mTASK predicts that the (001) surface of ScAg2Zn in Cmcm (9.2 Å film) has a calculated band-gap energy of 0.00 eV.
r2SCAN gives ScNiAl in P-62m a calculated band-gap energy of 0.00 eV.
HSE03 predicts that the (101) face of Ba3Mg2 in P4/mmm (slab thickness = 8.4 Å) has a calculated band-gap energy of 0.00 eV.
HSE06 predicts that the (010) surface of BeGeN2 in Pna21 (5.9 Å film) has a calculated band-gap energy of 3.87 eV. As measured, bulk BeGeN2 (Pmc21) has a band gap of 4.9 eV (powder, diffuse reflectance).
HSE06 predicts that the (010) surface of Ag2AuGaF6 in C2/m (8.5 Å film) has a calculated band-gap energy of 3.26 eV.
HSE06 gives the (11-20) surface of YScCSe in R3m (3.6 Å film) a calculated band-gap energy of 1.99 eV.
PBEsol gives the (11-20) face of LaYNi4Sn2 in P-6m2 (slab thickness = 4.3 Å) a calculated band-gap energy of 0.00 eV.
LDA gives the (110) face of Ag5Al2 in I4/mmm (slab thickness = 10.8 Å) a calculated band-gap energy of 0.00 eV.
HSE06 gives Ru2AgCuNi2 in Pm a calculated band-gap energy of 0.00 eV.
MS1 predicts that ordered Ge0.5Si3.5C in P1 has a calculated band-gap energy of 0.18 eV.
HISS predicts that a (010) film of AcLaS4 (about 8 Å thick (on the ordered crystal's own axes)) has a calculated band-gap energy of 2.96 eV.
PBEsol+DMFT predicts that Sb4CuNiC2S4 in Cm has a calculated band-gap energy of 0.00 eV.
optB88-vdW predicts that the (110) face of W6Ag in C2/m (slab thickness = 8.1 Å) has a calculated band-gap energy of 0.00 eV.
HSE06 gives a (001)-cut slab of YPt4Ge (~14 Å thick, indexed on the ordered crystal's axes, outermost Y replaced by Sc) a calculated band-gap energy of 0.00 eV.
HISS predicts that the (100) face of Rb2CdSnTe4 in I-42m (slab thickness = 8.8 Å) has a calculated band-gap energy of 2.42 eV.
r²SCAN+D3(BJ) predicts that the (110) surface of TaAu4 in I4/mmm (4.1 Å film) has a calculated band-gap energy of 0.00 eV.